brookite TiO$_2$, uniaxial strain ∥ [001]: -0.8% by r2SCAN (remark: without LO-TO splitting) => highest-frequency Γ mode without LO–TO splitting 866 1/cm [lab value: unstrained TiO2 (rutile, P42/mnm): highest zone-centre phonon = 826 cm⁻¹ (single crystal, B2g mode)]
Cu2HgSiSTe2Se (Cm) by r2SCAN (remark: without LO-TO splitting) => highest-frequency Γ mode without LO–TO splitting 470 1/cm
cubic RuMo$_2$Ti (F$\bar{4}$3m), under 9 GPa pressure by HSE06 (remark: without LO-TO splitting) => highest-frequency Γ mode without LO–TO splitting 276 1/cm
MgZn3Se3Te (P3m1), -0.5% biaxial strain in the (11-20) plane by PET-OMAD-S (machine-learned potential) (remark: without LO-TO splitting) => highest-frequency Γ mode without LO–TO splitting 301 1/cm
rhombohedral Al$_4$ZnP$_4$S (R3m), at the lattice parameters of ZnGa$_4$P$_4$S by HSE06 (remark: without LO-TO splitting) => highest-frequency Γ mode without LO–TO splitting 488 1/cm
tetragonal Ca$_2$KRbP$_2$ (P4mm) by PBEsol (remark: without LO-TO splitting) => highest-frequency Γ mode without LO–TO splitting 252 1/cm
orthorhombic InAgSr (Imm2), -2.25% biaxial strain parallel to (001), zero out-of-plane strain by r2SCAN (remark: without LO-TO splitting) => highest-frequency Γ mode without LO–TO splitting 147 1/cm
rhombohedral Ga$_7$P$_2$As$_2$Sb$_3$ (R3m) by PBEsol (remark: without LO-TO splitting) => highest-frequency Γ mode without LO–TO splitting 348 1/cm
B2 AlIr by LDA (remark: without LO-TO splitting) => highest-frequency Γ mode without LO–TO splitting 295 1/cm
LiNbO3-type TiZnO$_3$ by r2SCAN (remark: without LO-TO splitting) => highest-frequency Γ mode without LO–TO splitting 783 1/cm
orthorhombic AgLi$_5$H$_4$At$_2$ (C222) by PET-MAD-S 1.6 (machine-learned potential) (remark: without LO-TO splitting) => highest-frequency Γ mode without LO–TO splitting 886 1/cm
CsAlSe2 (Ama2) by PBEsol (remark: without LO-TO splitting) => highest-frequency Γ mode without LO–TO splitting 438 1/cm
hexagonal diamond Si, uniaxial strain ∥ [0001]: +0.5% by GFN1-xTB (tight binding) (remark: without LO-TO splitting) => highest-frequency Γ mode without LO–TO splitting 438 1/cm [lab value: unstrained Si (4-layer polytype, P63/mmc): highest zone-centre phonon = 516 cm⁻¹ (powder, Raman at room temperature)]
TaNiP (P63/mmc) by PET-OMat-S (machine-learned potential) (remark: without LO-TO splitting) => highest-frequency Γ mode without LO–TO splitting 487 1/cm
cubic W$_4$ZrSc (F$\bar{4}$3m), -2.25% biaxial strain parallel to (111), zero out-of-plane strain by HSE06 (remark: without LO-TO splitting) => highest-frequency Γ mode without LO–TO splitting 280 1/cm
purple plague (AuAl2) (Fm-3m), -0.5% biaxial strain in the (111) plane by EAM (force field) (remark: without LO-TO splitting) => highest-frequency Γ mode without LO–TO splitting 195 1/cm
tetragonal Al$_2$TeSe$_4$ (I4/m), biaxially strained by +2% in the (001) plane by PBEsol (remark: without LO-TO splitting) => highest-frequency Γ mode without LO–TO splitting 406 1/cm
monoclinic TiSnTe$_4$ (P2/m), under 1.5 GPa pressure by r2SCAN+D3(BJ) (remark: without LO-TO splitting) => highest-frequency Γ mode without LO–TO splitting 252 1/cm
cubic MgO$_2$ (Pa$\bar{3}$), biaxially strained by -1.5% in the (001) plane by SevenNet-0 (machine-learned potential) (remark: without LO-TO splitting) => highest-frequency Γ mode without LO–TO splitting 739 1/cm
tetragonal GaAgTe$_2$ (I$\bar{4}$2d), uniaxial strain ∥ [110]: -2.25% by optB88-vdW (remark: doubtful: the pseudopotential, basis or grid may have caused an error; without LO-TO splitting) => highest-frequency Γ mode without LO–TO splitting 198 1/cm
rhombohedral CdPb$_6$STe$_6$ (R3m), biaxially strained by -0.75% in the (0001) plane by MACE-MPA-0 (machine-learned potential) (remark: without LO-TO splitting) => highest-frequency Γ mode without LO–TO splitting 208 1/cm
cubic CdCu$_2$Zr (Fm$\bar{3}$m), at the lattice parameters of ZrCu$_2$Ga by r2SCAN (remark: without LO-TO splitting) => highest-frequency Γ mode without LO–TO splitting 234 1/cm
Ag2Au (I4/mmm) by PBEsol (remark: without LO-TO splitting) => highest-frequency Γ mode without LO–TO splitting 162 1/cm
tetragonal Ir$_2$LaP$_2$ (I4/mmm), under 6 GPa pressure by PBEsol (remark: without LO-TO splitting) => highest-frequency Γ mode without LO–TO splitting 398 1/cm